Simulation summary

According to PBEsol, the Y$_{2}$Pt$_{4}$InGa(10-10) surface (P-3m1) (3.8 Å film) has a calculated band gap of 0.00 eV.

At the HSE06 level, LiBaBi (P6$_{3}$/mmc) shows a calculated band gap of 1.12 eV.

According to HLE17, SrRh$_{2}$Ga$_{2}$ (P4/nmm) has a calculated band gap of 0.00 eV.

At the HSEsol level, the AuCoS$_{2}$(11-20) surface (P6$_{3}$/mmc) (8.3 Å film) shows a calculated band gap of 1.08 eV.

According to r2SCAN+D3(BJ)-ATM, the Ba$_{2}$In$_{2}$O$_{5}$(001) surface (C2/m) (5.9 Å film) has a calculated band gap of 1.70 eV. In the lab, Ba2In2O5 (Ima2) shows an optical gap of 2.94 eV (at an unstated temperature, by diffuse reflectance spectroscopy, on a polycrystal).

At the HSE06 level, the W$_{2}$CoPt(100) surface (I4/mmm) (3.8 Å film) shows a calculated band gap of 0.00 eV.

According to HISS, the RbLiBr$_{2}$(100) surface (Immm) (6.4 Å film) has a calculated band gap of 5.24 eV.

At the HSE06 level, the Sc$_{2}$SiS(11-20) surface (R-3m) (3.7 Å film) shows a calculated band gap of 0.85 eV.

According to MS0, Co$_{3}$In (Pm-3m) has a calculated band gap of 0.00 eV.

At the HISS level, the In$_{3}$AlO$_{6}$(11-20) surface (P-6m2) (3.4 Å film) shows a calculated band gap of 4.05 eV.

At the PBEsol level, the HfGeSe(100) surface (P4/nmm) (7.4 Å film) shows a calculated band gap of 0.00 eV.

According to r²SCAN, BaAs2Te2Se6 (P-1) has a calculated band gap of 0.84 eV.

At the MN15-L level, Tl$_{2}$TeCl$_{4}$IBr (I4) shows a calculated band gap of 2.43 eV.

According to HSE06, the CoPtCuAl$_{5}$(110) surface (P4mm) (8.0 Å film) has a calculated band gap of 0.00 eV.

At the vdW-DF-cx level, the Hf$_{3}$NbAl$_{2}$(10-10) surface (P-3m1) (8.3 Å film) shows a calculated band gap of 0.00 eV.

According to PBEsol+DMFT, a (101) film of Fe8N (about 8 Å thick, with Co for the outermost Fe) has a calculated band gap of 0.00 eV.

At the HSE12s level, Ti$_{4}$InSnC$_{2}$ (P-6m2) shows a calculated band gap of 0.00 eV.

According to HISS, the (101) surface of Rb4SSe (P4/mmm) (9.0 Å film) has a calculated band gap of 2.77 eV.

According to HSE06, the Cr$_{2}$Rh$_{3}$Zn(110) surface (P4/mmm) (6.3 Å film) has a calculated band gap of 0.00 eV.

According to HSE06, the KRuPb$_{2}$O$_{6}$(010) surface (P2$_{1}$/c) (9.4 Å film) has a calculated band gap of 0.00 eV.

At the HSE06+D3 level, a two-dimensional crystal of WMoS$_{2}$Te$_{2}$ (P2/m) (3 layers) shows a calculated band gap of 0.86 eV.

At the r2SCAN+SOC level, SrAu$_{2}$Cu (R-3m) shows a calculated band gap of 0.00 eV.

According to r²SCAN, a (10-10)-oriented slab of BaCu$_{2}$Al (about 7 Å thick (on the ordered crystal's own axes)) has a calculated band gap of 0.00 eV.

At the PBEsol level, the Mg$_{2}$Sc$_{2}$Pd(110) surface (I4/mmm) (9.2 Å film) shows a calculated band gap of 0.00 eV.